Computed values

Compound; Symmetry; System; Theory; Remark; Result; measured
ordered FeS0.5Se0.5; P4mm, tetragonal; -; GGA-PBE; -; "density of states within about 0.2 eV of the Fermi energy 0.632 states/eV per atom; average Fermi velocity 2.733 10⁵ m/s"; -
YHF2; P4/mmm, tetragonal; -; GGA-PBE; -; volume per atom 20.4 A^3/atom; -
ordered ZnS0.5Se0.5; P-4m2, tetragonal; +2.4% uniaxial strain along [001], other dimensions held; LDA (VWN); -; calculated Eg 1.11 eV; -
B2NSb; P-6m2, hexagonal; -; rev-vdW-DF2; without LO-TO splitting; highest Γ-point phonon frequency 1026 cm^-1; -
ordered Li3OCl0.5Br0.5; P4/mmm, tetragonal; +1% biaxial strain in the (001) plane; MACE-MPA-0 (machine-learned potential); -; "strain energy per atom 0.828 meV per atom; average in-plane stress (tensile positive) 1.050 GPa"; -
Rh2S3; R-3c, rhombohedral; -; HSE06@PBE; -; calculated Eg 1.10 eV; Rh2S3 (Pbcn): band gap = 0.8 eV (300 K, thermal activation)
Ti7NiSi8; Pm; -2.25% biaxial strain in the (001) plane; PET-OMat-S (machine-learned potential); -; volume per atom 14.2 A^3/atom; -
ordered Mg0.5Zn0.5S0.5Se0.5; P3m1, trigonal; +2% biaxial strain in the (0001) plane, other dimensions held; GGA-PBE; -; "directionally averaged hole effective mass (harmonic mean) 0.470 mₑ; strain energy per atom 6.822 meV per atom; average in-plane stress (tensile positive) 2.358 GPa"; -
WTe2; -; two-dimensional crystal, +1.6% uniaxial strain in its plane, at right angles to a shortest lattice vector, other dimensions held; GGA-PBE; -; E_vac − E_VBM 4.74 eV; -
ordered ZrW0.5Mo0.5S4; P3m1, trigonal; -; PBE+D3(BJ); -; "cell length a 3.333 angstrom; length of lattice vector c 24.13 angstrom; theoretical density 5.141 g/cm³; average distance from each atom to its closest neighbor 2.484 angstrom; minimum first-shell distance around S 2.443 angstrom; maximum first-shell S–neighbour separation r_max 2.527 angstrom"; -
CuP2; P2_1/c, monoclinic; +1% biaxial strain in the (010) plane; GGA-PBE; -; maximum first-shell Cu–neighbour separation r_max 2.498 angstrom; -
NbWHf2Ge8; Pmmm, orthorhombic; -; PET-OMAD-S (machine-learned potential); without LO-TO splitting; highest Γ-point phonon frequency 230 cm^-1; -
CrPS4; -; two-dimensional crystal, +1% biaxial strain in its plane; rVV10; -; calculated Eg 0.69 eV; -
CdHgZr2S6; R32; -1.6% biaxial strain in the (0001) plane; PBE0@PBE; -; calculated Eg 2.61 eV; -
BiSc2GaN4; C2/m, monoclinic; on the lattice of YSc2GaN4; GGA-PBEsol; -; "average distance from each atom to its closest neighbor 2.181 angstrom; ⟨dNN⟩ (Bi site, 6-fold coordination) 2.409 angstrom"; -
ordered CdSe0.75Te0.25; P3m1, trigonal; +3% uniaxial strain along [0001], other dimensions held; HSE06 hybrid DFT; -; calculated minimum direct band gap 0.810 eV; -
ordered Ga0.5Al0.5P; P3m1, trigonal; P3m1 order with 25% unlike pairs; PET-OMat-S (machine-learned potential); -; volume per atom 20.9 A^3/atom; -
SiGeO4; P21/c; -; GGA-PBEsol; -; directionally averaged hole effective mass (harmonic mean) 1.242 mₑ; -
ordered Hf0.75Zr0.25Se2; -; two-dimensional crystal; r2SCAN meta-GGA; -; E_vac − E_VBM 5.93 eV; -
TaNbP2; Pc; Pc order with 38% unlike pairs; HSE03; -; calculated Eg 0.00 eV; -
Ge2Au2Te5; P-3m1, trigonal; -; rev-vdW-DF2; -; volume per atom 25.7 A^3/atom; -
Ge3SSeTe; P3m1; -; HSE06@PBE; -; calculated Eg 0.70 eV; -
Ga3N2As; P3m1, trigonal; -1% biaxial strain in the (0001) plane; PET-OMat-S (machine-learned potential); -; volume per atom 15.0 A^3/atom; -
YAgZnP2; P3m1, trigonal; -; GGA-PBEsol; -; calculated Eg 0.28 eV; -
In6Se7; P2_1/m, monoclinic; -; GGA-PBE; -; "cell length a 9.619 angstrom; cell length b 4.143 angstrom; length of lattice vector c 18.07 angstrom; theoretical density 5.829 g/cm³; average distance from each atom to its closest neighbor 2.755 angstrom; conventional-cell β 100.8 °"; a = 9.433, b = 4.068 Å (300 K, powder X-ray diffraction, on the paper's own axes)
MoPt2-type VNi2; -; -1% biaxial strain in the (100) plane; GGA-PBEsol; -; volume per atom 10.9 A^3/atom; unstrained VNi2 (Immm): volume = 11.57 Å³/atom (diffraction)
ScLuO3; P3m1, trigonal; -; rev-vdW-DF2; -; calculated Eg 3.63 eV; -
Se; P3121; -; PBE+D3; -; volume per atom 25.9 A^3/atom; volume = 26.10 Å³/atom (diffraction)
YScGaN3; Imm2, orthorhombic; -; BLYP; -; calculated minimum direct band gap 1.567 eV; -
Li2CuSb; F-43m, cubic; +1% biaxial strain in the (001) plane; WC; -; calculated Eg 0.38 eV; -
Bi2Pd; I4/mmm, tetragonal; -; DFT-LDA; -; wavenumber of the lowest-lying optical phonon at the Brillouin zone centre (negative if imaginary) 44.62 cm^-1; -
ordered Hf0.5Ti0.5O2; I-4m2, tetragonal; +2.4% biaxial strain in the (001) plane; DFT-LDA; -; volume per atom 12.5 A^3/atom; -